First-principles data

AlCuAgCo (No. 119), biaxial ε∥ = -2%, (001) plane by DFT-PBEsol => mean atomic volume 12.8 Å³ per atom
MoHfO5 (No. 6), biaxial ε∥ = +1.5%, (001) plane by PET-OMat-S+D3(BJ) (machine-learned potential) => mean atomic volume 13.9 Å³ per atom
Sn2AuLi (No. 164) by DFT-PBEsol => mean atomic volume 22.0 Å³ per atom
Al2MoTi (No. 47), pressurized to 3 GPa by DFT-PBE => mean atomic volume 15.4 Å³ per atom
zincblende GaAs, biaxial ε∥ = +1.5%, (001) plane by DFT-PBE => mean atomic volume 24.3 Å³ per atom; vs experiment: unstrained GaAs (F-43m): volume = 22.59 Å³/atom (diffraction)
tetragonal TiPbO3 (No. 99), biaxial ε∥ = +2%, (001) plane by PET-OMat-S (machine-learned potential) (remark: doubtful: it relaxed to a cell whose proportions differ from the given one's by over 8%) => mean atomic volume 13.9 Å³ per atom; vs experiment: unstrained TiPbO3 (P4mm): volume = 12.66 Å³/atom (90 K, diffraction)
Rh3Te8 (No. 148), [1-100] axis strained uniaxially by -1.5% by DFT-PBEsol => mean atomic volume 23.6 Å³ per atom
Sn5C3Ge2 (No. 156) by optB88-vdW => mean atomic volume 21.4 Å³ per atom
δ-TiN, biaxial ε∥ = -0.75%, (001) plane by PET-OMAD-S (machine-learned potential) => mean atomic volume 9.2 Å³ per atom; vs experiment: unstrained TiN (Fm-3m): volume = 9.49 Å³/atom (diffraction)
GeSi2O6 (No. 21), pressurized to 6 GPa by DFT-PBEsol => mean atomic volume 13.9 Å³ per atom
PbNaKN2 (No. 115) by DFT-PBE => mean atomic volume 21.7 Å³ per atom
Ba3Si2 (P43212) by SevenNet-l3i5 (machine-learned potential) => mean atomic volume 34.3 Å³ per atom